First-principles data

In experiments on Ge (Fd-3m), the volume is 22.63 Å³/atom (298 K, diffraction). Calculations on simple cubic germanium with PBEsol yield a volume of 18.9 Å3/atom.
Experiment gives MgAl2O4 (Fd-3m) a density of 3.583 g/cm³ (spinel, 299 K, X-ray diffraction) and a = 8.059 Å (spinel, single crystal). Calculations on magnesium aluminium oxide spinel (Fd-3m) with PBEsol yield a density ρ of 3.549 g/cm^3, an average nearest-neighbour interatomic distance of 1.926 Å, a cell length a of 8.106 Å and an avg. NN distance at the Al site (6 neighbors) of 1.923 Å.
Calculations on cubic perovskite BaMoO3 (Pm-3m) (+2% biaxial strain in the (110) plane) with MACE-MPA-0 (machine-learned potential) yield a volume of 14.6 Å3/atom.
Calculations on SnZn$_{2}$Te$_{3}$ (P3m1) with LDA yield a volume of 31.0 Å3/atom.
Calculations on In$_{4}$Cu$_{3}$Ni$_{5}$ (P3m1) (under uniaxial strain of +2% in the [0001] direction) with r2SCAN yield an electronic density of states near the Fermi level (within about 0.4 eV) of 0.524 states/eV per atom.
With PET-OMat-S+D3(BJ) (machine-learned potential), we obtain for tungsten(IV) sulfide (WS$_{2}$) (P6$_{3}$/mmc) a frequency of the lowest Γ-point optical mode (negative values denote imaginary frequencies) of 22.94 1/cm.
With PBE, we obtain for Nb$_{5}$O$_{12}$ (C2) (biaxial ε$_{∥}$ = -0.8%, (100) plane) a calculated VBM–CBM gap of 0.00 eV.
Calculations on AlBNAs (P-6m2) with mBJ yield a calculated VBM–CBM gap of 0.19 eV.
Calculations on Co$_{6}$WTa (P-6m2) (biaxial ε$_{∥}$ = -3.6%, (11-20) plane) with PBEsol yield an electronic density of states near the Fermi level (within about 0.2 eV) of 0.889 states/eV per atom and an energy relative to the unstrained structure of 54.88 meV/atom.
Calculations on Bi$_{2}$Y$_{2}$PCl (P3m1) with LDA yield an electronic density of states near the Fermi level (within about 0.4 eV) of 0.660 states/eV per atom.
With LDA, we obtain for BiSbS$_{3}$ (C2/m) a calculated VBM–CBM gap of 0.15 eV.
When PdFe (alloy, Fm-3m) is measured, the saturation moment per atom is 1.685 μB (magnetic induction). Calculations on PdFe (C2/m) with optB86b-vdW yield a total magnetic moment per atom of 1.58 μB per atom.